Q: What does DFT-PBEsol give for Mn2Rh3P in P-3m1?
A: The net magnetic moment is 1.55 μB per atom.

Q: What does rVV10 give for C10H10Br2N2 in P-1?
A: The volume is 11.6 Å³ per atom.

Q: What does optB86b-vdW give for NiCrSb2 in P63/mmc (remark: not the ground state)?
A: The theoretical band gap is 0.00 eV.

Task: estimate the r²SCAN+D3(BJ) result for MoW2S4Te2 in Cm (+2% [010] uniaxial strain).
Answer: theoretical band gap 0.86 eV

Task: estimate the PET-OMAD-S (machine-learned potential) result for intermetallic Mo4W5 in P-3m1 (keeping the Ta4W5 lattice).
Answer: shear modulus (Hill average) 91.37 GPa, Young's modulus (Hill average) 241.6 GPa, elastic constant C11 345.7 GPa, elastic constant C12 163.5 GPa, elastic constant C13 171.6 GPa and elastic constant C33 332.8 GPa

Q: What does DFT-r2SCAN give for Ge8SiC7 in P3m1 (+0.8% (0001) biaxial strain)?
A: The density of states within about 0.4 eV of the Fermi level is 0.226 states/eV per atom.

Task: estimate the DFT-r2SCAN result for the cadmium iron oxide CdFe2O4 in Imma.
Answer: hole mass (harmonic mean over directions) 1.293 m_e, shear modulus (Hill average) 61.43 GPa, Young's modulus (Hill average) 164.9 GPa, largest spin moment on one atom 3.934 μB and Poisson's ratio (Hill average) 0.342

Task: estimate the PET-OMat-S (machine-learned potential) result for intermetallic Ca2Au4AgSn3 in P-4m2 (remark: without LO-TO splitting).
Answer: highest zone-center phonon frequency 184 cm⁻¹

Task: estimate the r²SCAN+D3(BJ) result for 6R-TaSe2 in R3m (under uniaxial strain of +1% in the [11-20] direction, other dimensions fixed).
Answer: mean distance to the nearest neighbour 2.590 Å, shortest distance from Ta to its first shell of neighbours 2.587 Å and longest distance from Ta to its first shell of neighbours 2.601 Å

Task: estimate the DFT-PBEsol result for La3In3ZrTe8 in R-3m.
Answer: elastic constant C44 26.18 GPa, Poisson's ratio (Hill average) 0.209, longitudinal speed of sound in a polycrystal 2.954 km/s, transverse speed of sound in a polycrystal 1.792 km/s and elastic Debye temperature 179.4 K

Task: estimate the DFT-HSE06 result for Al4NbC5 in I4/m (on the lattice of Hf4NbC5).
Answer: density of states within about 0.2 eV of the Fermi level 0.443 states/eV per atom

Q: What does r²SCAN+D3(BJ) give for C5H11NO2 in P21/c?
A: The volume is 8.2 Å³ per atom.
When it is measured, the volume is 8.79 Å³/atom (100 K, diffraction).